Computed values

CdUO4 (space group R-3m)
functional: r²SCAN+U
atomic volume: 13 Å³/atom
observed: CdUO4 (Cmmm): volume = 14.09 Å³/atom (diffraction)

Sr3As14 (space group #14)
functional: r²SCAN+rVV10
lowest optical phonon frequency at Γ: 31 cm⁻¹
maximum zone-center phonon frequency with LO-TO splitting: 270 cm⁻¹

TaV2 Laves phase (space group #227)
functional: DFT (r2SCAN)
lowest principal value of ρe-ph at 300 K from the r2SCAN functional: 109.67 uOhm cm
resistivity anisotropy ρ_max/ρ_min (r2SCAN): 1
electrical resistivity due to phonon scattering at 77 K, calculated with Ziman's formula and the r2SCAN functional: 14.08 uOhm cm
phonon-limited temperature coefficient of resistivity α (r2SCAN, 300 K): 0.38 % per K
r2SCAN Drude scattering time τ at 300 K: 4.3 fs
Drude plasma frequency calculated with r2SCAN: 3.21 eV

weissbergite (TlSbS2)
functional: HSE06+D3
atomic volume: 25 Å³/atom
observed: volume = 26.66 Å³/atom (diffraction)

Ba2UO2Br2F4 (space group #139)
functional: hybrid DFT (HSE06)
calculated direct gap Eg^dir: 3.79 eV

YHCl (space group #166)
functional: r²SCAN+rVV10
formation energy from the elements: -1.7 eV atom⁻¹

YCdIn2 (space group #123)
functional: DFT (r2SCAN)
ρ_calc: 7.47 g/cm3
E_compound − E_competing phases: -11 meV per atom
cohesion energy: 3.00 eV atom⁻¹
N(EF): 0.31 per eV per atom

Ca3PtO4 (space group #71)
functional: r²SCAN+rVV10
formation energy from the elements: -2.6 eV atom⁻¹

Sr(HF)2(HF2)F (space group P1), gap: G0W0, wavelength: 150, thickness: 500
functional: r²SCAN with independent particles and G0W0's gap
spread in the absorption edge across light polarizations: 0.41 eV
optical absorption coefficient α at 150 nm: 0.00 per μm
independent-particle electronic dielectric constant: 1.77
Abbe number: 177.4

NiSi3 (space group #160)
functional: DFT-PBEsol
magnetic moment per atom: 0.0 Bohr magnetons per atom

LaRe2Si2 (space group #74)
functional: anisotropic Eliashberg theory in r²SCAN
r2SCAN superconducting critical temperature from the anisotropic Eliashberg equations: 0.0 K

BaGa4As4O13 (space group #82)
functional: DFT (r2SCAN)
atomic volume: 20 Å³/atom

strontianite (SrCO3) (space group Pnma)
functional: DFT (r2SCAN)
ρ_calc: 3.80 g/cm3
E_compound − E_competing phases: -455 meV per atom
cohesion energy: 6.05 eV atom⁻¹
observed: density = 3.72 g/cm³ (strontianite)

ordered K0.5Li1.5Se (space group #12)
functional: DFT-PBEsol
ρ_calc: 2.77 g/cm3

NaSr3SbO6 (space group R-3c)
functional: DFT (r2SCAN)
remark: without LO-TO splitting
highest-frequency Γ mode without LO–TO splitting: 644 cm⁻¹

LiRaBr3 (space group #140)
functional: r²SCAN, of the electrons alone, at long wavelengths
double refraction: 0.034
refr. index: 1.870

RbSnBr3 (space group #161)
functional: hybrid DFT (HSE06)
calculated bandgap: 2.7 eV

K5Sn2Bi2H3 (space group #156)
functional: rev-vdW-DF2
atomic volume: 31 Å³/atom

Ag3TeCl (space group R3)
functional: r²SCAN+rVV10
formation energy from the elements: -0.3 eV atom⁻¹

KMnTe2 (space group #119)
functional: DFT (r2SCAN)
transport spin polarisation Pt: 100 %
lowest plasma frequency ωp along any direction: 1.74 eV
plasma frequency maximized over polarization directions: 2.66 eV
ρλ: 39.4 10⁻¹⁶ Ω m²
best-axis ρλ product: 32.0 10⁻¹⁶ Ω m²
resistivity scaling figure of merit ρ0 × λ (worst axis): 73.3 10⁻¹⁶ Ω m²

CaOs2Al2B (space group #123)
functional: r²SCAN+rVV10
main component Vzz of the calcium EFG tensor: -2.26 10²¹ V/m²
EFG asymmetry parameter η at Ca: 0.00
highest ⁴³Ca NQR frequency: 0.48 MHz
⁴³Ca quadrupolar coupling constant: 2.23 MHz

Cd2AuAlTe4 (space group #121)
functional: r²SCAN+rVV10
electron density-of-states effective mass: 0.09 m_e
minimum directional electron effective mass: 0.09 m_e
electron effective mass in the heaviest direction: 0.10 m_e
energy separation to the next conduction band at the CBM: 1.44 eV
hole density-of-states effective mass: 0.73 m_e
smallest principal effective mass of holes: 0.43 m_e

Ba2HfPoO6 (space group #148)
functional: DD-r²SCANH with spin-orbit coupling
difference between the lowest direct and fundamental band gaps (E_dir − Eg) in DD-r2SCANH: 0.04 eV

K4ZnBeO4 (space group #23)
functional: DFT (r2SCAN)
ρ_calc: 3.20 g/cm3
cohesion energy: 3.70 eV atom⁻¹